trigonal In3Te2S (P-3m1) / SevenNet-l3i5 (machine-learned potential) (remark: without LO-TO splitting) / highest phonon wavenumber at q = 0 (without LO–TO splitting) 119 cm^-1
hexagonal NbPBr (P-6m2) / vdW-DF-cx (remark: without LO-TO splitting) / highest phonon wavenumber at q = 0 (without LO–TO splitting) 300 cm^-1
ZnCl2, two-dimensional structure / DFT-PBE (remark: without LO-TO splitting) / highest phonon wavenumber at q = 0 (without LO–TO splitting) 286 cm^-1
α-NiS / DFT-r2SCAN (remark: without LO-TO splitting) / highest phonon wavenumber at q = 0 (without LO–TO splitting) 296 cm^-1 [experimental value: NiS (R3m): highest zone-centre phonon 370 cm⁻¹ (Raman)]
hexagonal TaC (P-6m2), keeping the MoC lattice / DFT-r2SCAN (remark: without LO-TO splitting) / highest phonon wavenumber at q = 0 (without LO–TO splitting) 621 cm^-1
ZnGeN2 (R3m), +1.6% biaxial strain in the (0001) plane / DFT (LDA) (remark: without LO-TO splitting) / highest phonon wavenumber at q = 0 (without LO–TO splitting) 770 cm^-1 [experimental value: unstrained ZnGeN2 (Pna21): highest zone-centre phonon 785.9 cm⁻¹ (single crystal, polarized micro-Raman)]
cubic CaSO4 (F-43m) / MACE-MPA-0+D3(BJ) (machine-learned potential) (remark: without LO-TO splitting) / highest phonon wavenumber at q = 0 (without LO–TO splitting) 1062 cm^-1 [experimental value: CaSO4 (Cmcm): highest zone-centre phonon 1160 cm⁻¹ (Raman)]
cubic Ru2P (Fm-3m) / DFT-PBEsol (remark: without LO-TO splitting) / highest phonon wavenumber at q = 0 (without LO–TO splitting) 370 cm^-1
SnSe2, sheet, on the lattice of SnS2 / DFT-PBE (remark: without LO-TO splitting) / highest phonon wavenumber at q = 0 (without LO–TO splitting) 270 cm^-1
LiBr, two-dimensional structure, strained +3.2% along both in-plane axes / DFT-PBEsol (remark: without LO-TO splitting) / highest phonon wavenumber at q = 0 (without LO–TO splitting) 331 cm^-1
rhombohedral Pt4GeSi3 (R3m) / MACE-MPA-0 (machine-learned potential) (remark: without LO-TO splitting) / highest phonon wavenumber at q = 0 (without LO–TO splitting) 303 cm^-1
tetragonal Ru2LuSi2 (I4/mmm), keeping the LaRu2Si2 lattice / SevenNet-0 (machine-learned potential) (remark: without LO-TO splitting) / highest phonon wavenumber at q = 0 (without LO–TO splitting) 307 cm^-1
rock-salt ZrN / CHGNet 0.3.0 (machine-learned potential) (remark: without LO-TO splitting) / highest phonon wavenumber at q = 0 (without LO–TO splitting) 248 cm^-1
TaZr3C4 (P-6m2) / MACE-MPA-0 (machine-learned potential) (remark: without LO-TO splitting) / highest phonon wavenumber at q = 0 (without LO–TO splitting) 541 cm^-1
tetragonal TiPbO3, +1.6% [001] uniaxial strain, lateral dimensions fixed / PET-OMat-S (machine-learned potential) (remark: without LO-TO splitting) / highest phonon wavenumber at q = 0 (without LO–TO splitting) 763 cm^-1 [experimental value: unstrained TiPbO3 (tetragonal perovskite, P4mm): highest zone-centre phonon 626.8 cm⁻¹ (ceramic, 300 K, unpolarised Raman)]
CsCl-type AlSc, (111) in-plane biaxial strain of +3% / PET-OMAD-S (machine-learned potential) (remark: without LO-TO splitting) / highest phonon wavenumber at q = 0 (without LO–TO splitting) 291 cm^-1
orthorhombic CrTiN2 (Pmm2), keeping the TiWN2 lattice / DFT-PBEsol (remark: without LO-TO splitting) / highest phonon wavenumber at q = 0 (without LO–TO splitting) 585 cm^-1
Co2NF (P-4m2) / DFT-PBEsol (remark: without LO-TO splitting) / highest phonon wavenumber at q = 0 (without LO–TO splitting) 919 cm^-1
MgHgSe2 (R3m), -1.6% biaxial strain in the (0001) plane / MACE-MPA-0 (machine-learned potential) (remark: without LO-TO splitting) / highest phonon wavenumber at q = 0 (without LO–TO splitting) 267 cm^-1
orthorhombic Cu2BrI (Pmc21) / SevenNet-l3i5 (machine-learned potential) (remark: without LO-TO splitting) / highest phonon wavenumber at q = 0 (without LO–TO splitting) 152 cm^-1
orthorhombic Sn8CuCo (C222) / DFT-PBE (remark: without LO-TO splitting) / highest phonon wavenumber at q = 0 (without LO–TO splitting) 181 cm^-1
SnSi4Ge5 (I-4m2) / DFT-r2SCAN (remark: without LO-TO splitting) / highest phonon wavenumber at q = 0 (without LO–TO splitting) 404 cm^-1
WO3 (Pm-3m), -4.5% uniaxial strain along [001] / DFT-PBE (remark: without LO-TO splitting) / highest phonon wavenumber at q = 0 (without LO–TO splitting) 751 cm^-1
monoclinic AgScCl4 (P2/m) / PET-OMat-S+D3(BJ) (machine-learned potential) (remark: without LO-TO splitting) / highest phonon wavenumber at q = 0 (without LO–TO splitting) 316 cm^-1
rock-salt TiN / DFT-PBE (remark: without LO-TO splitting) / highest phonon wavenumber at q = 0 (without LO–TO splitting) 506 cm^-1
tetragonal AlIrRuTi (P4mm) / optB88-vdW (remark: without LO-TO splitting) / highest phonon wavenumber at q = 0 (without LO–TO splitting) 395 cm^-1
In2TeN (Imma) / MACE-MPA-0 (machine-learned potential) (remark: without LO-TO splitting) / highest phonon wavenumber at q = 0 (without LO–TO splitting) 457 cm^-1
Ru3Cu2 (P-3m1) / MACE-MPA-0 (machine-learned potential) (remark: without LO-TO splitting) / highest phonon wavenumber at q = 0 (without LO–TO splitting) 259 cm^-1
GeSi3O8 (Pmmm), +0.75% shear strain between [001] and [100] / rigid-ion Morse (force field) (remark: without LO-TO splitting) / highest phonon wavenumber at q = 0 (without LO–TO splitting) 1023 cm^-1
tetragonal InTe (I4/mcm), (001) in-plane biaxial strain of +3% / SevenNet-l3i5 (machine-learned potential) (remark: without LO-TO splitting) / highest phonon wavenumber at q = 0 (without LO–TO splitting) 163 cm^-1
Ta4NbC5 (R-3m) / PET-MAD-S 1.6 (machine-learned potential) (remark: without LO-TO splitting) / highest phonon wavenumber at q = 0 (without LO–TO splitting) 610 cm^-1
B1 LiH, under uniaxial strain of -3% in the [110] direction / DFT-r2SCAN (remark: without LO-TO splitting) / highest phonon wavenumber at q = 0 (without LO–TO splitting) 668 cm^-1 [experimental value: unstrained LiH (Fm-3m): highest zone-centre phonon 592.4 cm⁻¹]